Computed values

triclinic H$_{2}$GaBr$_{5}$ (P1) by HSE06+D3(BJ) → calculated minimum direct band gap 4.700 eV, directionally averaged hole effective mass (harmonic mean) 1.322 mₑ, Hill shear modulus 5.09 GPa, VRH Young's modulus 12.33 GPa, Poisson's ratio (Voigt–Reuss–Hill average) 0.211
triclinic SnK$_{2}$Se$_{3}$ (P-1), -1.5% biaxial strain in the (001) plane by r2SCAN meta-GGA → calculated minimum direct band gap 2.138 eV
tetragonal AuNaK$_{2}$O (P4/mmm) by PBEsol+D3 → calculated minimum direct band gap 0.717 eV
WZ indium monophosphide, +1.5% uniaxial strain along [1-100], other dimensions held by GLLB-SC → calculated minimum direct band gap 1.307 eV [experimental value: InP (P63mc): band gap = 1.42 eV (nanostructure, 300 K, photoluminescence)]
Sr6SeTe5 (C2/m) by HSE06 hybrid DFT → calculated minimum direct band gap 3.092 eV, directionally averaged hole effective mass (harmonic mean) 0.373 mₑ
Li₆YLuP₄ (C2/m, No. 12) by HSE06 hybrid DFT → calculated minimum direct band gap 0.801 eV, directionally averaged hole effective mass (harmonic mean) 0.311 mₑ
In4GaAsSb4 (Imm2), at 6 GPa by PBE0 → calculated minimum direct band gap 1.269 eV
orthorhombic B$_{5}$N$_{3}$PAs (Imm2), at 4 GPa by GW (G₀W₀@HSE06) → calculated minimum direct band gap 1.554 eV
orthorhombic OsSb$_{4}$ (C222$_{1}$) by DFT-LDA → calculated minimum direct band gap 0.404 eV
orthorhombic KNa$_{4}$I$_{5}$ (Immm) by evGW0@r²SCAN → calculated minimum direct band gap 6.153 eV
VOCl2Br (C2/m), on the lattice of TaOCl2Br by r²SCAN-L → calculated minimum direct band gap 1.162 eV
rhombohedral zinc silicon nitride (R3m), at 9 GPa by r2SCAN meta-GGA → calculated minimum direct band gap 1.356 eV